DFT results

r2SCAN gives orthorhombic CaV2P2O10 (#43) a net magnetization of 0.13 μB/atom.
PBE predicts that monoclinic MnVO2S2 (#6) has a net magnetization of 0.58 μB/atom.
WC+SOC predicts that monoclinic ordered MnS0.5Se0.5 (#12) (ε_[001] = +1.6%, uniaxial) has a net magnetization of 0.00 μB/atom.
r2SCAN gives SrCaRu2O6 (P4/mmm) (remark: doubtful) a net magnetization of 0.41 μB/atom.
HSEsol gives spinel CoCr2O4 a net magnetization of 0.43 μB/atom. As measured, CoCr2O4 (Fd-3m) has a net moment of 0.0114 μB/atom (the net moment of a conical spiral, on a single crystal).
vdW-DF-cx gives VNbSe4 (P-6m2) (+1.6% biaxial strain in the (0001) plane, other dimensions held) a net magnetization of 0.14 μB/atom.
revPBE predicts that trigonal ordered ReS1.5Te0.5 (#156) has a net magnetization of 0.00 μB/atom.
PBE predicts that hexagonal LuFe6Ge3Si3 (#187) (ε_[0001] = +0.8%, uniaxial) has a net magnetization of 0.55 μB/atom.
LDA predicts that yavapaiite-type BaMoP2O8 (under uniaxial strain of +2% in the [001] direction, other dimensions fixed) has a net magnetization of 0.17 μB/atom.
PBEsol gives an isolated sheet of NiClI a net magnetization of 0.65 μB/atom.
PBE predicts that monoclinic MnFeAs2O6 (#8) (+1% equibiaxial strain in (001)) has a net magnetization of 0.84 μB/atom.
PBEsol gives an isolated sheet of Zr2VTiSe8 a net magnetization of 0.09 μB/atom.
PBE gives Cr2O3 (R-3c) (at 7.5 GPa) a net magnetization of 0.00 μB/atom.
PBE+U predicts that tetragonal CdCo2SiO5 (#129) has a net magnetization of 0.00 μB/atom.
PBE gives rhombohedral NaNiO2 (at 5 GPa) a net magnetization of 0.25 μB/atom.
HSE06 predicts that an isolated sheet of GeCrTe3 (both in-plane lattice constants changed by +3.6%) has a net magnetization of 0.60 μB/atom.
PBE predicts that tetragonal Pb2RuSnO6 (#123) has a net magnetization of 0.13 μB/atom.
LDA predicts that L12 MnPt3 (Pm-3m) (at 3 GPa) has a net magnetization of 1.01 μB/atom. Experiment gives MnPt3 (Cu3Au type, Pm-3m) at ambient pressure a saturation moment per atom of 1.03 μB (77 K).
PBE gives cubic TaCo (#221) (remark: not the ground state) a net magnetization of 0.88 μB/atom.
PBEsol gives CuFe2Co2Ni7 (P-4m2) (+3.38% shear strain between [110] and [001]) a net magnetization of 1.03 μB/atom.
r2SCAN predicts that monoclinic CoP2O6 (#15) has a net magnetization of 0.33 μB/atom.
PBE+U predicts that rhombohedral CsRb2NiF6 (#148) has a net magnetization of 0.30 μB/atom.
PBE gives NbCoAl2 (P4/mmm) (remark: doubtful) a net magnetization of 0.16 μB/atom.
optB88-vdW+U gives rhombohedral MnSbS3 (#148) a net magnetization of 0.00 μB/atom.